First-principles data

Task: estimate the rev-vdW-DF2 result for Th3P4-type La3Te4.
Answer: E_form -1.64 eV/atom

Q: What does vdW-DF3-opt2 give for chalcopyrite ZnGeAs2?
A: The E_form is -0.15 eV/atom.
In experiments on it, the formation enthalpy is -73.2 kJ/mol.

Q: What does r²SCAN, corrected for spin-orbit coupling give for Hf2SnC MAX phase?
A: The E_form is -0.83 eV/atom.

Q: What does HSE06 give for cubic perovskite KMnF3 in Pm-3m?
A: The E_form is -2.94 eV/atom.

Task: estimate the BEEF-vdW result for xenotime TmPO4.
Answer: E_form -3.05 eV/atom
As measured, it has a formation enthalpy of -1965 kJ/mol (powder, 298.15 K, oxide-melt solution calorimetry).

Task: estimate the PBE result for Heusler Pd2HfAl in Fm-3m.
Answer: E_form -0.81 eV/atom

Task: estimate the optB86b-vdW result for zircon-type ScPO4 in I41/amd.
Answer: E_form -3.06 eV/atom

Q: What does PBEsol give for CsSmCdSe3 in Cmcm?
A: The E_form is -1.36 eV/atom.

Q: What does PBEsol give for Cs2HfF6 in P-3m1?
A: The E_form is -3.45 eV/atom.

Task: estimate the HSE06, corrected for spin-orbit coupling result for D022 TaAl3.
Answer: E_form -0.40 eV/atom
Experimentally, TaAl3 (I4/mmm) has a formation enthalpy of -95.3 kJ/mol (298 K, Knudsen effusion mass spectrometry).

Q: What does r²SCANh give for AgInTe2 in I-42d?
A: The E_form is -0.42 eV/atom.
When it is measured, the formation enthalpy is -123 kJ/mol.

Q: What does HSE06 give for ZrSiO4 in I41/amd?
A: The E_form is -3.29 eV/atom.
Experimentally, it has a formation enthalpy of -2023.8 kJ/mol (zircon, 298 K).